[PBEsol] NaAuIn2S4 (I-42m): theoretical minimum direct band gap = 0.48 eV
[HSE06] hexagonal CsErO2 (#194) (remark: 4f levels left out): theoretical minimum direct band gap = 4.44 eV, bandgap calculated with spin–orbit coupling (SOC) = 4.13 eV
[HSE06] monoclinic Ag2Al2Te3S (#5): theoretical minimum direct band gap = 2.16 eV, bandgap calculated with spin–orbit coupling (SOC) = 2.03 eV
[HSE06] monoclinic Cu2ZnSiTe3S (#8): theoretical minimum direct band gap = 1.26 eV, bandgap calculated with spin–orbit coupling (SOC) = 1.01 eV
[r2SCAN+rVV10] triclinic Pa2GeO6 (#2): theoretical minimum direct band gap = 1.73 eV
[HSE06] tetragonal Rb2MgSiTe2Se2 (#113): theoretical minimum direct band gap = 2.69 eV, bandgap calculated with spin–orbit coupling (SOC) = 2.45 eV
[HSE06+D3] rhombohedral CdAlSbSe (#160): theoretical minimum direct band gap = 1.36 eV, bandgap calculated with spin–orbit coupling (SOC) = 1.14 eV, density ρ = 5.09 g/cm3, energy relative to competing phases = -4 meV atom⁻¹
[HSE06] Sr-åkermanite (Sr2MgSi2O7) (P-421m): theoretical minimum direct band gap = 6.62 eV
[HSE06] rhombohedral HoZnAsO (#166) (remark: 4f levels left out): theoretical minimum direct band gap = 1.37 eV, bandgap calculated with spin–orbit coupling (SOC) = 1.18 eV
[HSE06] orthorhombic Ba3CaMgSi2N6 (#43): theoretical minimum direct band gap = 3.03 eV, bandgap calculated with spin–orbit coupling (SOC) = 2.88 eV
[HSE06] orthorhombic Zr2O3Te (#29): theoretical minimum direct band gap = 1.51 eV
[HSE06] graphite monofluoride (CF): theoretical minimum direct band gap = 4.69 eV
[HSE06] CaO2 (Pa-3): theoretical minimum direct band gap = 5.73 eV
[r2SCAN] perovskite KTaO3: theoretical minimum direct band gap = 3.26 eV [measured: smallest direct gap 4.15 eV (295 K, spectroscopic ellipsometry)]
[r2SCAN+rVV10] monoclinic Rb2Ge2Se5 (#8): theoretical minimum direct band gap = 1.92 eV
[HSE06] rhombohedral MgHfO3 (#161): theoretical minimum direct band gap = 6.93 eV, bandgap calculated with spin–orbit coupling (SOC) = 6.89 eV, density ρ = 7.32 g/cm3, energy relative to competing phases = 29 meV atom⁻¹
[HSE06] rhombohedral Ca3TeO6 (#146): theoretical minimum direct band gap = 5.56 eV
[HSE06] trigonal Rb2Ba4O5 (#164): theoretical minimum direct band gap = 2.61 eV, bandgap calculated with spin–orbit coupling (SOC) = 2.10 eV
[HSE06] orthorhombic MnBrCl (#59): theoretical minimum direct band gap = 4.99 eV
[HSE06] Sr2HgO3 (R-3m): theoretical minimum direct band gap = 3.81 eV, bandgap calculated with spin–orbit coupling (SOC) = 3.61 eV
[HSE06] monoclinic B2S2O9 (#5): theoretical minimum direct band gap = 9.37 eV
[HSE06] orthorhombic NaBa5GeBiO2 (#58): theoretical minimum direct band gap = 0.24 eV, density ρ = 5.60 g/cm3, energy relative to competing phases = 27 meV atom⁻¹
[HSE06] orthorhombic BaGaI3 (#62): theoretical minimum direct band gap = 2.59 eV, bandgap calculated with spin–orbit coupling (SOC) = 2.54 eV, density ρ = 4.54 g/cm3, energy relative to competing phases = 57 meV atom⁻¹
[HSE06] CaSnO3 (R-3): theoretical minimum direct band gap = 5.08 eV